Benchmark for YbPb (P4/mmm)

Lattice constant a: experiment: 3.596 Å (diffraction) | calculated: r²SCAN 3.56 Å
Lattice constant c: experiment: 4.443 Å (diffraction) | calculated: r²SCAN 4.469 Å
Formation energy: experiment: -116.9 kJ/mol, or -0.6058 eV/atom (formation enthalpy, 298 K, Knudsen effusion mass spectrometry); -130 kJ/mol, or -0.6737 eV/atom (formation enthalpy, 300 K, direct synthesis calorimetry) | calculated: r²SCAN -0.642 eV/atom; MACE-MPA-0 (machine-learned potential) -0.553 eV/atom; PET-OMat-S (machine-learned potential) -0.38 eV/atom; GGA-PBEsol -0.538 eV/atom
Volume: experiment: 28.72 Å³/atom (diffraction) | calculated: GGA-PBEsol 27.41 Å³/atom; MACE-MPA-0 (machine-learned potential) 29.97 Å³/atom; r²SCAN 28.31 Å³/atom; PET-OMat-S (machine-learned potential) 27.47 Å³/atom